Computed values

- ScGaAlN3 (No. 107): DFT-PBEsol (remark: doubtful) mean electronic relative permittivity 9.900, long-wavelength refractive index (mean over directions) 3.146
- HgCd3S3Se (No. 156), keeping the HgZn3S3Se lattice: DFT-PBE (remark: doubtful) mean electronic relative permittivity 7.332
- orthorhombic perovskite KNbO3, under +1.5% shear between [001] and [010]: DFT-PBE mean electronic relative permittivity 5.142 [expt.: unstrained KNbO3 (Amm2): electronic permittivity 4.69]
- rutile TiO2 (P42/mnm), +2% uniaxial strain along [100]: DFT-PBEsol mean electronic relative permittivity 7.939, long-wavelength refractive index (mean over directions) 2.818 [expt.: unstrained TiO2 (rutile, P42/mnm): electronic permittivity 7, refractive index 2.71 (pigment)]
- wurtzite ZnSe (P63mc), +1.5% biaxial strain in the (0001) plane, other dimensions held: DFT-PBEsol (remark: doubtful) mean electronic relative permittivity 7.326, long-wavelength refractive index (mean over directions) 2.707 [expt.: unstrained ZnSe (F-43m): electronic permittivity 5.9, refractive index 2.66 (at 588 nm)]
- InAlN2 (No. 156), -4.5% uniaxial deformation along [0001], cell otherwise fixed: DFT-PBEsol (remark: doubtful) mean electronic relative permittivity 5.936
- h-ScN: DFT-PBEsol (remark: doubtful) mean electronic relative permittivity 8.487, long-wavelength refractive index (mean over directions) 2.913 [expt.: ScN (Fm-3m): electronic permittivity 8.3 (film, spectroscopic ellipsometry), refractive index 2.46]
- SrHgPBr (No. 25), ε_[010] = +2%, uniaxial: PBE+D3(BJ) (remark: doubtful) mean electronic relative permittivity 7.616, long-wavelength refractive index (mean over directions) 2.760
- BaLiAgGeSe4 (I-4), +1% uniaxial strain along [001]: DFT-r2SCAN (remark: doubtful) mean electronic relative permittivity 5.929, long-wavelength refractive index (mean over directions) 2.435
- zinc-blende AlP (No. 216): RPBE+D3 mean electronic relative permittivity 7.958, long-wavelength refractive index (mean over directions) 2.821, birefringence (extraordinary less ordinary index) 0.000 [expt.: electronic permittivity 7.54, refractive index 3 (zincblende, at 500 nm)]
- HfTi3O8 (C222): DFT-PBEsol mean electronic relative permittivity 5.988, long-wavelength refractive index (mean over directions) 2.447
- tetragonal CsAuCl3 perovskite (I4/mmm), +0.8% uniaxial strain along [001]: DFT-PBEsol (remark: doubtful) mean electronic relative permittivity 12.44, long-wavelength refractive index (mean over directions) 3.528
- B1 ZnO: PBE+D3(BJ) mean electronic relative permittivity 5.402 [expt.: ZnO (P63mc): electronic permittivity 3.7 (optical frequencies)]
- CdZnTe2 (No. 156): DFT-PBE (remark: doubtful) mean electronic relative permittivity 9.122
- Au2IBr (No. 109): PBE+D3(BJ) mean electronic relative permittivity 5.721, long-wavelength refractive index (mean over directions) 2.392
- LiH (No. 225): DFT-PBEsol mean electronic relative permittivity 4.697, long-wavelength refractive index (mean over directions) 2.167, birefringence (extraordinary less ordinary index) 0.000 [expt.: electronic permittivity 3.6 (low temperature), refractive index 1.9847 (at 589.2 nm, 298 K, prism refraction)]
- 4H-SiC (P63mc), at 3 GPa: AM05 mean electronic relative permittivity 7.156 [expt.: SiC (4-layer polytype, P63mc) at ambient pressure: electronic permittivity 6.78 (along c, fit to measured refractive indices)]
- rock-salt NaF (Fm-3m): DFT-PBEsol mean electronic relative permittivity 1.893, long-wavelength refractive index (mean over directions) 1.376, birefringence (extraordinary less ordinary index) 0.000 [expt.: electronic permittivity 1.74 (NaCl structure, square of refractive index), refractive index 1.3255 (at 589 nm, 293 K)]
- KBr (Fm-3m), on the lattice of KCl: DFT-PBEsol mean electronic relative permittivity 2.810, long-wavelength refractive index (mean over directions) 1.676, birefringence (extraordinary less ordinary index) 0.000 [expt.: unstrained KBr (NaCl structure, Fm-3m): electronic permittivity 2.36 (290 K); unstrained KBr (fcc, Fm-3m): refractive index 1.5594 (at 589 nm)]
- Sr2Br3I (P-6m2): DFT (LDA) mean electronic relative permittivity 2.854, long-wavelength refractive index (mean over directions) 1.690, birefringence (extraordinary less ordinary index) 0.164
- NaCl-type AgCl: PBE+D3 mean electronic relative permittivity 5.265, long-wavelength refractive index (mean over directions) 2.295, birefringence (extraordinary less ordinary index) 0.000 [expt.: electronic permittivity 4, refractive index 2.071 (chlorargyrite, at 589 nm)]
- cubic AlSb: DFT-PBEsol mean electronic relative permittivity 11.98 [expt.: electronic permittivity 10 (300 K)]
- ScInGaN3 (No. 156), +2.25% uniaxial deformation along [1-100], cell otherwise fixed: DFT-PBE (remark: doubtful) mean electronic relative permittivity 7.779, long-wavelength refractive index (mean over directions) 2.789
- Zr3TiO8 (No. 121): DFT-r2SCAN mean electronic relative permittivity 5.278, long-wavelength refractive index (mean over directions) 2.297, birefringence (extraordinary less ordinary index) -0.132
- InAl3P2As2 (No. 6), (001) biaxial strain, ε∥ = +2.4%, ε⊥ = 0: DFT-PBE (remark: doubtful) mean electronic relative permittivity 10.15, long-wavelength refractive index (mean over directions) 3.185
- rock-salt CsCl (Fm-3m), at 6 GPa: DFT-PBEsol mean electronic relative permittivity 2.872, long-wavelength refractive index (mean over directions) 1.695, birefringence (extraordinary less ordinary index) 0.000 [expt.: CsCl (B1, Fm-3m) at ambient pressure: refractive index 1.534 (at 589 nm, high-temperature form); CsCl (Pm-3m) at ambient pressure: electronic permittivity 2.6 (table mostly at 300 K)]
- cubic GaP: DFT-PBEsol mean electronic relative permittivity 10.63, long-wavelength refractive index (mean over directions) 3.260, birefringence (extraordinary less ordinary index) 0.000 [expt.: electronic permittivity 9.11 (zincblende, 300 K, derived from refractive index data), refractive index 3.2 (298 K)]
- MgO (Fm-3m), -2.4% biaxial strain in the (001) plane, other dimensions held: DFT-PBEsol mean electronic relative permittivity 3.215, long-wavelength refractive index (mean over directions) 1.793, birefringence (extraordinary less ordinary index) 0.016 [expt.: unstrained MgO (Fm-3m): refractive index 1.736 (mean index); unstrained MgO (NaCl type, Fm-3m): electronic permittivity 3]
- LiCaP (P-62m), +2% biaxial strain in the (0001) plane: DFT-PBEsol (remark: doubtful) mean electronic relative permittivity 8.459, long-wavelength refractive index (mean over directions) 2.908
- CdInAlO4 (No. 160), (0001) biaxial strain, ε∥ = +1.5%, ε⊥ = 0: DFT-PBEsol (remark: doubtful) mean electronic relative permittivity 4.734, long-wavelength refractive index (mean over directions) 2.176
- rock-salt NaCl (Fm-3m): PBE+D3 mean electronic relative permittivity 2.502, long-wavelength refractive index (mean over directions) 1.582, birefringence (extraordinary less ordinary index) 0.000 [expt.: electronic permittivity 2.34, refractive index 1.49 (mid-IR optics)]
- LiF (No. 216): DFT-PBE mean electronic relative permittivity 1.844, long-wavelength refractive index (mean over directions) 1.358, birefringence (extraordinary less ordinary index) 0.000 [expt.: LiF (Fm-3m): electronic permittivity 1.92 (square of refractive index), refractive index 1.39 (at 580 nm)]